Computed values

Compound	Space group	Case	Method	Remark	E_f [eV atom⁻¹]	lab value
Mn2CrGaO6	R3	-	PBEsol	-	-1.8	-
Ag4TeSe2	P1	-	PBEsol	-	0.0	-
Pb6Ge4Se4TeS5	Pm	-	PET-MAD-S 1.6 (machine-learned potential)	-	-0.4	-
NiCsS2	Immm	-	PET-OMat-S (machine-learned potential)	-	-0.6	-
Al2ZnSiN4	I-42m	-	RPA@r2SCAN	doubtful: it includes the strain energy of another functional's geometry	-1.3	-
SnSrLi2Se4	I-42m	-	PET-MAD-S 1.6 (machine-learned potential)	-	-1.3	-
CuNpAsO	P4/nmm	-	r2SCAN	-	-1.8	-
BaSeP2O8	C2/m	-	PBEsol	-	-2.1	-
PbSi6C3Ge4	R3m	-	r2SCAN	-	0.4	-
InCsSe3	Cc	-	PBEsol	-	-0.7	-
Bi2NiCu3Au2	Amm2	-	MS-PBEl	doubtful: it includes the strain energy of another functional's geometry	0.1	-
Ti2Pb2O5	Pmmm	-	PBEsol	-	-2.2	-
Y4N2STe2	C2/m	-	SG4	doubtful: it includes the strain energy of another functional's geometry	-1.7	-
GeSnSTe	P4/mmm	-	r2SCAN	-	0.0	-
Ti3Al	P63/mmc	-	LDA	doubtful: it includes the strain energy of another functional's geometry	-0.3	formation enthalpy -100 kJ/mol
Pb3Sc2O6	I4/mmm	-	PBEsol	-	-2.1	-
InAu6Sb	I4/mmm	-	r2SCAN	-	0.0	-
WScMg2O6	R3	-	mBEEF	doubtful: it includes the strain energy of another functional's geometry	-2.8	-
rock-salt zinc telluride	Fm-3m	-	PBEsol	-	-0.2	ZnTe (F-43m): formation enthalpy -28.5 kcal/mol (298 K)
Li2AgTaSeS3	Cm	Cm order with 50% unlike pairs	r2SCAN	doubtful: it includes the strain energy of another functional's geometry	-0.9	-
Zn2HgMg2Te5	I-4m2	-	LDA	doubtful: it includes the strain energy of another functional's geometry	-0.5	-
dimanganese phosphide	P6_3/mmc	-	PET-OMat-S (machine-learned potential)	-	-0.3	-
RhZnSi2	Pmmn	-	PBEsol	-	-0.4	-
HfMo5	Cmmm	-	HSE06	-	0.0	-